Simulation summary

strontium zinc oxide Sr$_2$ZnO$_3$ [Immm], S on the O site (S$_\text{O}$) (next to 1 Zn), substituted fraction x = 1/15
functional: HSE
calculated widest DOS gap near the Fermi level E$_F$: 2.475 eV
calculated ε(lowest unoccupied) − ε(highest occupied): 2.475 eV

MnBiSe$_2$I [C2/m]
functional: TPSSh
remark: not the ground state
calculated widest DOS gap near the Fermi level E$_F$: 1.774 eV
calculated ε(lowest unoccupied) − ε(highest occupied): 1.774 eV
highest spin moment of any atom: 4.513 μ_B

SrSiO3 [Pm-3m], Ir substituting for Si, 25% Ir
functional: DD-r2SCANH
remark: doubtful: the run may have ended in a false, metastable or unconverged electronic or spin state
calculated widest DOS gap near the Fermi level E$_F$: 3.518 eV
calculated ε(lowest unoccupied) − ε(highest occupied): 0.000 eV
highest spin moment of any atom: 0.551 μ_B

magnesium gallium aluminum oxide MgGaAlO$_4$ [C2/m]
functional: HISS
calculated widest DOS gap near the Fermi level E$_F$: 6.823 eV
calculated ε(lowest unoccupied) − ε(highest occupied): 6.823 eV

scheelite-type YVO$_4$ [I4$_1$/a], Ru on the vanadium site (Ru$_\text{V}$), substituted fraction x = 1/4
functional: DD-r2SCANH
remark: doubtful
calculated widest DOS gap near the Fermi level E$_F$: 2.813 eV
experimental value: undoped YVO4 (I41/amd): band gap 3.7 eV (host lattice of activated phosphor)

Sb2AsS2 [C2/m], Zn substituting for S (3-fold site), 8.33% Zn
functional: HISS+SOC
calculated widest DOS gap near the Fermi level E$_F$: 0.580 eV
calculated ε(lowest unoccupied) − ε(highest occupied): 0.580 eV

AgC$_4$N$_3$ [Cm]
functional: HSE06+D3(BJ)
calculated widest DOS gap near the Fermi level E$_F$: 4.700 eV
calculated ε(lowest unoccupied) − ε(highest occupied): 4.700 eV

wadsleyite (Mg$_2$SiO$_4$), Mo on the Mg site (Mo$_\text{Mg}$) (site 2 of 3), substituted fraction x = 1/16
functional: HSE
calculated widest DOS gap near the Fermi level E$_F$: 3.307 eV
calculated ε(lowest unoccupied) − ε(highest occupied): 2.082 eV
M$_{tot}$ per cell: 2 μ_B
experimental value: undoped Mg2SiO4 (forsterite, Pnma): band gap 7.8 eV

lanthanum molybdenum oxide La$_2$MoO$_6$ [I4$_1$/acd]
functional: r2SCANh
calculated widest DOS gap near the Fermi level E$_F$: 3.897 eV
calculated ε(lowest unoccupied) − ε(highest occupied): 3.897 eV
experimental value: optical gap 3.65 eV (at an unstated temperature, by reflection spectroscopy, on a powder)

chalcopyrite CdSnP$_2$ [I$\bar{4}$2d]
functional: HSE
calculated widest DOS gap near the Fermi level E$_F$: 1.245 eV
calculated ε(lowest unoccupied) − ε(highest occupied): 1.245 eV
experimental value: band gap 1.17 eV

barium uranium nickel oxide Ba$_2$UNiO$_6$ [Fm$\bar{3}$m], Cl on the O site (Cl$_\text{O}$), substituted fraction x = 1/18
functional: PBEsol+U
remark: doubtful
calculated widest DOS gap near the Fermi level E$_F$: 0.287 eV

francium manganese bromide FrMnBr$_3$ [P6$_3$/mmc], neutral Fr monovacancy (V$_\text{Fr}$), 30-atom supercell
functional: HSE
remark: not the ground state
calculated widest DOS gap near the Fermi level E$_F$: 3.392 eV
M$_{tot}$ per cell: 29 μ_B
highest spin moment of any atom: 4.499 μ_B